compound & symmetry & system & functional & remark & result & experiment \\
\hline
B1 LiH & - & uniaxial strain ε = +3% along [110] & DFT-r2SCAN & without LO-TO splitting & maximum zone-center phonon frequency (no LO-TO splitting) 651 cm-1 & unstrained LiH (Fm-3m): highest zone-centre phonon 592 cm⁻¹ (zone-centre TO phonon) \\
WNbSe$_4$ & P$\bar{6}$m2 & - & PBE+D3(BJ) & - & mean atomic volume 20.5 Å³/atom & - \\
GeSi7 & Amm2 & at 1.5 GPa & DFT (LDA) & - & calculated energy band gap 0.41 eV & - \\
Al$_2$YLaO$_6$ & R32 & - & vdW-DF-cx & doubtful & hole eff. mass (directional harmonic avg.) 1.019 mₑ & - \\
FeCr$_2$Si$_2$P$_{10}$ & P2$_1$/c & - & DFT-PBE & - & largest on-site spin moment 1.740 Bohr magnetons & - \\
Sn$_6$PAs$_3$ & R$\bar{3}$m & - & r2SCAN+D3(BJ) & - & mean atomic volume 29.6 Å³/atom & - \\
Cu2Ag5In3 & Pm & - & WC & - & mean atomic volume 18.2 Å³/atom & - \\
CO$_2$ & P6$_2$22 & pressurized to 9 GPa & DFT-PBEsol & - & mean atomic volume 7.8 Å³/atom & CO2 (Pa-3) at ambient pressure: volume 14.82 Å³/atom (150 K, diffraction) \\
AlScN$_2$ & P3m1 & in the InAlN$_2$ lattice & DFT-PBEsol & - & elastic stiffness c33 227.8 GPa; elastic stiffness c44 54.01 GPa; Poisson's ratio (Voigt–Reuss–Hill average) 0.290; longitudinal wave speed c$_L$ in a polycrystal 8.418 km s⁻¹; speed of sound (shear waves, polycrystal) 4.579 km s⁻¹; Debye temperature Θ$_D$ from the average sound velocity 648.2 K & - \\
Ag6CuCrF12 & R-3 & - & PBE+U & - & formation energy -1.72 eV/atom & - \\
Sc$_2$BeP$_2$Te & P$\bar{6}$m2 & in the BeSc$_2$P$_2$Se lattice & DFT-r2SCAN & without LO-TO splitting & maximum zone-center phonon frequency (no LO-TO splitting) 980 cm-1 & - \\
GeSb$_2$Se$_4$ & R$\bar{3}$m & - & rev-vdW-DF2 & - & mean atomic volume 24.5 Å³/atom & - \\
V3B4 & Immm & - & DFT-r2SCAN & - & mean atomic volume 8.5 Å³/atom & volume 8.52 Å³/atom (diffraction) \\
LaSe & Fm$\bar{3}$m & in the LaS lattice & DFT-PBEsol & without LO-TO splitting & maximum zone-center phonon frequency (no LO-TO splitting) 225 cm-1 & - \\
ThNa$_2$F$_6$ & P$\bar{6}$2m & - & DFT-r2SCAN & - & compression modulus 60 GPa & - \\
InGa2P3 & Cm & - & GW (G0W0 from PBE) & - & calculated E$_g$^dir 1.820 eV & - \\
K$_{3}$TiF$_{7}$ & P4/mbm, #127 & - & DFT-PBEsol & - & compression modulus 34 GPa & - \\
MoNbN$_2$ & P$\bar{3}$m1 & (0001)-plane biaxial strain: +3% & TPSS & - & density of electronic states g(E) within roughly 0.2 eV on either side of the Fermi level 0.480 states/eV per atom & - \\
Ni2PdIn3 & Cmmm & +3% biaxial strain in the (001) plane & rSCAN & - & density of electronic states g(E) within roughly 0.2 eV on either side of the Fermi level 0.525 states/eV per atom; strain energy 21.16 meV per atom; half-trace of the in-plane stress tensor (compression negative) 5.781 GPa & - \\
NbOSe & - & 2D sheet & PW91 & - & density of electronic states g(E) within roughly 0.2 eV on either side of the Fermi level 1.210 states/eV per atom & - \\
Bi$_2$ZnCdK$_2$ & P$\bar{6}$m2 & - & PET-MAD-S 1.6 (machine-learned potential) & - & compression modulus 22 GPa & - \\
Ge$_3$Si$_5$ & Pmm2 & ε$_{biax}$ = +4.5% in the (001) plane, all other strains zero & DFT-HSE06 & doubtful: the step to a band edge, which was taken from another method's bands, may not hold here & calculated energy band gap 0.78 eV & - \\
cubic perovskite ZrBaO$_3$ & - & initially P4mm & SevenNet-l3i5 (machine-learned potential) & - & mean atomic volume 15.4 Å³/atom & volume 14.73 Å³/atom (diffraction) \\
Sn$_2$CuCo & P$\bar{3}$m1 & - & MS2 & - & density of electronic states g(E) within roughly 0.2 eV on either side of the Fermi level 0.564 states/eV per atom; average Fermi velocity 6.147 10⁵ m/s & - \\